Computed values

compound & space group & functional & remark & formation energy [eV/atom] & measured \\
\hline
C15 YRh$_{2}$ & - & HSE06 & - & -0.85 & formation enthalpy -196.2 kJ/mol (powder, direct synthesis calorimetry at 1473 K) \\
tetradymite-type Sb$_{2}$Te$_{2}$Se & - & HSEsol & - & -0.19 & - \\
PbCu$_{2}$O$_{2}$ & C2/c & vdW-DF2 & - & -0.97 & - \\
wurtzite-stannite copper cadmium germanium sulfide & - & r2SCAN+rVV10 & - & -0.52 & - \\
Re$_{4}$Si$_{7}$ & Cm & HSE06, corrected for spin-orbit coupling & - & -0.50 & - \\
Nd$_{3}$Ga$_{3}$Ge$_{2}$O$_{10}$S$_{3}$ & P$\bar{6}$2c & vdW-DF-cx & - & -2.22 & - \\
europium iron garnet (Eu$_{3}$Fe$_{5}$O$_{12}$) & - & HSE06+D3 & - & -2.34 & - \\
La3CuO2S3 & Pnma & GGA-PBE & - & -2.41 & - \\
Bi2MoO6 & P21/c & revPBE & it relaxed far from the starting structure & -1.51 & - \\
SmNbO4 & C2/c & GGA-PBEsol & - & -3.21 & - \\
W$_{5}$B$_{21}$ & P6$_{3}$/m & LAK & - & -0.21 & - \\
BiTaO4 & Pnna & LDA & - & -2.53 & - \\
B1 dysprosium arsenide & - & rev-vdW-DF2 & - & -1.60 & formation enthalpy -78.1 kcal/mol (NaCl structure) \\
K2EuSiSe5 & P21/c & GGA-PBE & - & -1.10 & - \\
orthorhombic cadmium stannate & - & GGA-PBEsol & - & -1.40 & - \\
CaWO4 & I41/a & r2SCAN, corrected for spin-orbit coupling & - & -2.87 & formation enthalpy -1624.2 kJ/mol (scheelite, 298 K) \\
LuSi & Cmcm & BLYP & - & -0.62 & - \\
BaIrO3 & Pm-3m & HSE06, corrected for spin-orbit coupling & - & -1.55 & - \\
Pt$_{2}$Al$_{3}$ & P$\bar{3}$m1 & BEEF-vdW & - & -0.94 & formation enthalpy -475 kJ/mol, or -0.9846 eV/atom (quoted from the de Boer and Pretorius compilations) \\
eskolaite (chromium(III) oxide) & - & vdW-DF3-opt2 & - & -2.16 & formation enthalpy -1130 kJ/mol (298 K) \\
chalcopyrite zinc tin phosphide & - & LDA & - & -0.18 & formation enthalpy -86.6 kJ/mol \\
Ca$_{3}$Al$_{2}$Si$_{3}$O$_{12}$ garnet & - & RPBE & - & -2.82 & formation enthalpy -6632.9 kJ/mol (grossular, 298 K) \\
EuIr$_{2}$Si$_{2}$ & I4/mmm & r2SCAN0 & - & -1.14 & - \\
Sr-122 & I4/mmm & r2SCANh & - & -0.69 & - \\
cubic Laves phase YIr$_{2}$ & - & SCAN & - & -0.96 & formation enthalpy -178 kJ/mol, or -0.616 eV per atom (give or take 0.029, by direct-synthesis calorimetry) \\
AlVTe$_{2}$O$_{8}$ & P2$_{1}$/c & r2SCAN+D3 & - & -1.99 & - \\
Ca(OH)2 & P-3m1 & GGA-PBE & - & -1.89 & formation enthalpy -986.09 kJ/mol (single crystal, 298.15 K, solution calorimetry) \\
normal spinel magnesium aluminate & - & r²SCAN & - & -3.25 & formation enthalpy -2300.3 kJ/mol (spinel, 298 K, assessed for consistency with phase equilibria) \\
Li2ZnGe & F-43m & r2SCAN+rVV10 & - & -0.36 & - \\
σ-Ta$_{2}$Al & P4$_{2}$/mnm & OFR2 & - & -0.27 & formation enthalpy -34.2 kJ/mol (298 K, Knudsen effusion mass spectrometry) \\
Mg$_{2}$Cu & Fddd & PET-OMATPES (a learned potential that was trained on r2SCAN), at its own relaxed structure and not DFT's & - & -0.09 & formation enthalpy -28.8 kJ/mol (298 K) \\
orthorhombic calcium metagermanate perovskite & - & vdW-DF2 & - & -2.39 & CaGeO3 (triclinic, P-1): formation enthalpy -1285.3 kJ/mol, or -2.6642 eV/atom (298 K) \\